Ba2O6PaY (space group Fm-3m); MACE-MPA-0 (machine-learned potential) (remark: without LO-TO splitting); highest zone-center phonon frequency 737 cm⁻¹
B1 ClRb; PET-OMat-S (machine-learned potential); volume 38 Å³ per atom [expt.: volume 35.60 Å³/atom (diffraction)]
NaPZn (space group P4/nmm), uniaxial strain ∥ [001]: +1.5%; PET-OMAD-S (machine-learned potential); volume 19 Å³ per atom
C2MnRu4Ta3 (space group P4/mbm); DFT-PBE; largest spin moment on one atom 0.000 μB
Si4TaTi3 (space group Pmmm), uniaxial strain ∥ [001]: +1%; PW91; density of states within about 0.2 eV of the Fermi level 0.553 states/eV per atom
AlGaNP (space group Cm), -3% biaxial strain parallel to (010); HSE06@PBE; calculated smallest direct gap 1.219 eV
MnSnW (space group P6_3/mmc); DFT-PBEsol; net magnetic moment 0.7 μB per atom
Ca2Au2Pb (space group P4/mbm), +2% uniaxial strain along [110], other dimensions held; MACE-MPA-0 (machine-learned potential); energy relative to the unstrained cell 2.198 meV/atom; uniaxial stress, positive in tension 1.334 GPa
CrNbO4 (space group I-4m2), +2% biaxial strain parallel to (001); DFT-r2SCAN; largest spin moment on one atom 2.860 μB; energy relative to the unstrained cell 11.64 meV/atom; mean in-plane stress, positive in tension 7.907 GPa
theta-NTa (space group P-6m2), +1.2% biaxial strain parallel to (0001); DFT-PBEsol; volume 11 Å³ per atom [expt.: unstrained NTa (P-6m2): volume 10.78 Å³/atom (diffraction)]
B4CrMo (space group P-6m2); PET-OMat-S (machine-learned potential); shear modulus (Hill average) 222.3 GPa; Young's modulus (Hill average) 532.8 GPa; elastic constant C11 583.9 GPa; elastic constant C12 134.4 GPa; elastic constant C13 148.1 GPa; elastic constant C33 624.6 GPa
O4SiSn (space group Cmmm), -2% biaxial strain parallel to (001); SevenNet-l3i5 (machine-learned potential); energy relative to the unstrained cell 8.713 meV/atom; mean in-plane stress, positive in tension -6.805 GPa